Computed values

We ran HSE06+D3(BJ) on Hf2SnPtSe8 [P2/m, monoclinic] (+2.4% uniaxial strain along [100]) and found that its volume is 23 Å³ per atom. When AcZn2VN4 [I-42m] (+2% uniaxial strain along [001]) is calculated with r2SCAN, the mean transverse strain is -0.585 %. When Mn3FeNi2Al6 [Cmmm, orthorhombic] is calculated with LDA, the theoretical band gap is 0.0 eV. When Ge3S2BrCl [Cm, monoclinic] is calculated with PBEsol (remark: doubtful), the mean electronic relative permittivity is 11.76 and the long-wavelength refractive index (mean over directions) is 3.429. When PdNiIn2 [P4/mmm, tetragonal] is calculated with PET-OMat-S (machine-learned potential), the formation energy is -0.3 eV per atom. We ran GW (G0W0 from r2SCAN) on ScNaTe2 [R3m, rhombohedral] and found that its theoretical smallest direct gap is 2.574 eV. We ran PBEsol on NiRh3Si8 [Pm-3m, cubic] (remark: doubtful) and found that its energy of mixing from NiSi2 and RhSi2 in the Fm-3m structure is -23.79 meV/atom. We ran PBEsol on Mn2FeSi [F-43m] (remark: not the ground state; doubtful) and found that its magnetic moment is 0.5 μB per atom. In experiments on Ag3AuS2 (P4132), the volume is 19.13 Å³/atom (diffraction). When Ag3AuS2 [R32] is calculated with PBEsol, the volume is 23 Å³ per atom. We ran HSEsol+SOC on Cs2Li4BiSb [Pmm2, orthorhombic] (remark: without LO-TO splitting) and found that its highest zone-center phonon is 394 cm⁻¹. We ran r2SCAN on Pb3SnSe4 [R-3m, rhombohedral] (-1% biaxial strain in the (0001) plane) and found that its energy relative to the unstrained cell is 1.397 meV/atom and its mean in-plane stress, positive in tension is -0.776 GPa. When Ag3In2 [P-3m1, trigonal] is calculated with HSE12, the density of states within about 0.2 eV of the Fermi level is 0.222 states/eV per atom.